Computed values

compound  symmetry  system  functional  volume [Å³ per atom]  measured
SrGa4O7  C2/c, No. 15  ε_[010] = -0.75%, uniaxial  PBEsol  14.2  unstrained SrGa4O7 (C2/c): volume = 14.11 Å³/atom (diffraction)
Li2YO6I  R-3, No. 148  8 GPa  SevenNet-0+D3(BJ) (machine-learned potential)  11.0  -